{"compound": "monoclinic GaAg2RbCs2S4", "space_group": "No. 14", "method": "DFT-HSE06", "calculated smallest valence-to-conduction band separation at the same k-point [eV]": 3.02}
{"compound": "orthorhombic copper sulfide Cu2S", "space_group": "No. 60", "method": "DFT-HSE06", "calculated smallest valence-to-conduction band separation at the same k-point [eV]": 0.99, "density [g/cc]": 5.78, "formation energy ΔEcp relative to the most competing phases [meV per atom]": 67, "experimental value": "Cu2S (chalcocite, P21/c): density 5.6 g/cm³ (293 K); Cu2S (monoclinic low chalcocite, P21/c): smallest direct gap 1.28 eV (nanostructure, film, UV-visible reflectance)"}
{"compound": "monoclinic Ge5Te6", "space_group": "No. 9", "method": "DFT-HSE06", "calculated smallest valence-to-conduction band separation at the same k-point [eV]": 0.59}
{"compound": "tetragonal calcium molybdenum oxide CaMoO4", "space_group": "No. 141", "method": "DFT-HSE06", "calculated smallest valence-to-conduction band separation at the same k-point [eV]": 5.43, "calculated energy gap including spin-orbit interaction [eV]": 5.43, "density [g/cc]": 3.69, "formation energy ΔEcp relative to the most competing phases [meV per atom]": 18, "experimental value": "CaMoO4 (I41/a): band gap 3.87 eV (powder, optical band gap); CaMoO4 (phase not stated): density 4255 kg/m³ (single crystal, tetragonal 4/m); CaMoO4 (tetragonal scheelite, I41/a): band gap 3.79 eV (powder, UV-vis diffuse reflectance)"}
{"compound": "triclinic Al2CuSi2As5", "space_group": "No. 1", "method": "DFT-HSE06", "calculated smallest valence-to-conduction band separation at the same k-point [eV]": 1.43}
{"compound": "cubic actinium arsenide AcAs", "space_group": "No. 225", "method": "r²SCANh", "calculated smallest valence-to-conduction band separation at the same k-point [eV]": 0.95, "calculated energy gap including spin-orbit interaction [eV]": 0.56, "density [g/cc]": 7.50}
{"compound": "Li2ZrWN4", "space_group": "Pc", "method": "DFT-HSE06", "calculated smallest valence-to-conduction band separation at the same k-point [eV]": 3.26, "calculated energy gap including spin-orbit interaction [eV]": 2.72}
{"compound": "monoclinic lanthanum tantalum oxide LaTaO4", "space_group": "No. 14", "method": "DFT-HSE06", "calculated smallest valence-to-conduction band separation at the same k-point [eV]": 5.58}
{"compound": "CdGeP2 chalcopyrite", "method": "DFT-HSE06", "calculated smallest valence-to-conduction band separation at the same k-point [eV]": 1.68, "density [g/cc]": 4.56, "experimental value": "band gap 1.8 eV (0 K), density 4.48 g/cm³ (chalcopyrite)"}
{"compound": "Be5Te4Se", "space_group": "I-4", "method": "DFT-HSE06", "calculated smallest valence-to-conduction band separation at the same k-point [eV]": 3.27}
{"compound": "monoclinic strontium iridium oxide SrIrO4", "space_group": "No. 8", "method": "DFT-HSE06", "calculated smallest valence-to-conduction band separation at the same k-point [eV]": 2.07}
{"compound": "Ca2Sb", "space_group": "I4/mmm", "method": "DFT-r2SCAN", "calculated smallest valence-to-conduction band separation at the same k-point [eV]": 0.21}